## intermetallic Pd₇Pb in I4/mmm
r²SCAN results
remark: without LO-TO splitting
highest Γ-point phonon frequency: 200 cm-1

## ordered CdSe₀.₆Te₀.₄ in R3m, under uniaxial strain of +1.5% in the [0001] direction, other dimensions fixed
r²SCAN results
remark: without LO-TO splitting
highest Γ-point phonon frequency: 190 cm-1

## As1 Sb1 Si1 Zn1 in Cc
r²SCAN results
remark: without LO-TO splitting
highest Γ-point phonon frequency: 372 cm-1

## sodium iridium selenide NaIrSe₂ in R3m
PET-OMat-S (machine-learned potential) results
remark: without LO-TO splitting
highest Γ-point phonon frequency: 246 cm-1

## magnesium lead tin selenide MgPb₂SnSe₄ in C2/m, under 1 GPa
HSE results
remark: without LO-TO splitting
highest Γ-point phonon frequency: 200 cm-1

## Ca1 H1 Mg1 Sb1 in P4/nmm, constrained to the CaMgBiH lattice
PET-OMAD-S (machine-learned potential) results
remark: without LO-TO splitting
highest Γ-point phonon frequency: 759 cm-1

## TaNi2Cu in Pmmm
EAM (force field) results
remark: doubtful: it relaxed to a cell whose proportions differ from the given one's by over 8%; without LO-TO splitting
highest Γ-point phonon frequency: 281 cm-1

## Sr2PtPd3 in R-3m, -1.6% biaxial strain in the (10-10) plane
r²SCAN results
remark: without LO-TO splitting
highest Γ-point phonon frequency: 221 cm-1

## Cs2 F1 Rb1 Te1 in P4/mmm
SevenNet-0 (machine-learned potential) results
remark: without LO-TO splitting
highest Γ-point phonon frequency: 137 cm-1

## 1T-platinum disulfide, applied [11̄00]–[0001] shear of +3.38%
vdW-DF3-opt2 results
remark: doubtful: it relaxed to a cell whose proportions differ from the given one's by over 8%; without LO-TO splitting
highest Γ-point phonon frequency: 329 cm-1
measured: PtS2 (P-3m1): highest zone-centre phonon = 343 cm⁻¹ (film, Raman)

## Cd3 Ga1 In2 Sr2 Zn2 in C2
r²SCAN results
remark: without LO-TO splitting
highest Γ-point phonon frequency: 188 cm-1

## Pb1 S4 Sb2 in R3̄m
r2SCAN+rVV10 results
remark: without LO-TO splitting
highest Γ-point phonon frequency: 275 cm-1